rutile-type TaO₂
functional: PET-MAD-S 1.6 (machine-learned potential)
volume: 11.7 Å³ per atom
measured: TaO2 (I41/a): volume = 11.31 Å³/atom (diffraction)

IrSnTe (P2₁/c)
functional: SevenNet-l3i5 (machine-learned potential)
volume: 23.7 Å³ per atom

UGeSe (I4/mmm), under uniaxial strain of +1% in the [001] direction
functional: PBEsol
volume: 20.5 Å³ per atom
measured: unstrained UGeSe (I4/mmm): volume = 21.87 Å³/atom (diffraction)

Cr2W5 (C2/m), +2.4% biaxial strain in the (010) plane
functional: r2SCAN
volume: 15.2 Å³ per atom

CoNi (Pmma), at 5 GPa
functional: EAM (force field)
volume: 10.7 Å³ per atom

ordered Sc₀.₂₅Ga₀.₅Al₀.₂₅N (Pm), at 2 GPa
functional: r2SCAN
volume: 11.8 Å³ per atom

L12 TiAl₃
functional: HSE06
volume: 15.5 Å³ per atom

HfS2Br2 (C2/m)
functional: PET-OMat-S+D3(BJ) (machine-learned potential)
volume: 25.3 Å³ per atom

anti-CdCl2-type Cs₂O
functional: PBEsol
volume: 33.8 Å³ per atom
measured: volume = 33.10 Å³/atom (diffraction)

Al₂B₃As₃Sb₂ (Imm2), under uniaxial strain of +1% in the [010] direction
functional: PBEsol
volume: 18.9 Å³ per atom

Nb3V (Cmcm), -2% uniaxial strain along [001]
functional: SevenNet-0 (machine-learned potential)
volume: 17.3 Å³ per atom

Ti3Ni2In3 (P-62m)
functional: SevenNet-0 (machine-learned potential)
volume: 17.1 Å³ per atom

NaFeH₃ (P6₃/mmc), parallel magnetic moments
functional: PBEsol
volume: 9.9 Å³ per atom

ZrTl₂ (I4₁/amd)
functional: r2SCAN
volume: 23.6 Å³ per atom

Cd₃MnTe₄ (R3m), (10-10)-layered antiferromagnetic order
functional: r2SCAN
volume: 34.4 Å³ per atom

U₂PtC₂ (I4/mmm)
functional: r2SCAN
remark: doubtful
volume: 15.9 Å³ per atom

FePt3 (Cmcm)
functional: PBEsol
remark: not the ground state
volume: 14.3 Å³ per atom
measured: FePt3 (Pm-3m): volume = 14.42 Å³/atom (diffraction)

LuNi₃Si₂ (P6/mmm), +1% (0001) biaxial strain
functional: PBEsol
volume: 13.4 Å³ per atom

Ta₂GaC MAX phase, +1% (0001) biaxial strain
functional: GAM
volume: 14.2 Å³ per atom

VNbO₅ (P4/nmm), under uniaxial strain of +1.5% in the [100] direction
functional: r2SCAN+D3(BJ)
volume: 13.1 Å³ per atom

Rb2NaTa3Se9 (P-3m1)
functional: SevenNet-0 (machine-learned potential)
volume: 27.2 Å³ per atom

Hg2SnS2Te (P3m1)
functional: PET-MAD-S 1.6 (machine-learned potential)
volume: 24.5 Å³ per atom

GeSe₂ (P4₁2₁2)
functional: MACE-MPA-0 (machine-learned potential)
volume: 28.4 Å³ per atom

Na2PdBr6 (R-3)
functional: r2SCAN+D3(BJ)
volume: 27.1 Å³ per atom

Zr6O3N (R32), R32 order with 50% unlike pairs
functional: PBEsol
volume: 14.1 Å³ per atom

InB3NP3 (Pm), at 3 GPa
functional: PET-OMat-S (machine-learned potential)
volume: 13.2 Å³ per atom

Sc4CoAu2Ga (R-3m)
functional: r2SCAN+rVV10
volume: 18.0 Å³ per atom

AgTlVF₆ (F-43m), -3% (111) biaxial strain
functional: r2SCAN
volume: 16.9 Å³ per atom

Ba₂SrAl₂As₄ (C2/m)
functional: r2SCAN
volume: 28.4 Å³ per atom

Cs₃Rb₂CuBiSb (R3m), at 6 GPa
functional: BEEF-vdW
volume: 35.1 Å³ per atom

Cs₂CdSnTeSe₃ (Cmm2)
functional: SevenNet-l3i5 (machine-learned potential)
volume: 37.6 Å³ per atom

AlWTiHf₂N₅ (Imm2), under uniaxial strain of -2% in the [010] direction
functional: PBEsol
volume: 10.0 Å³ per atom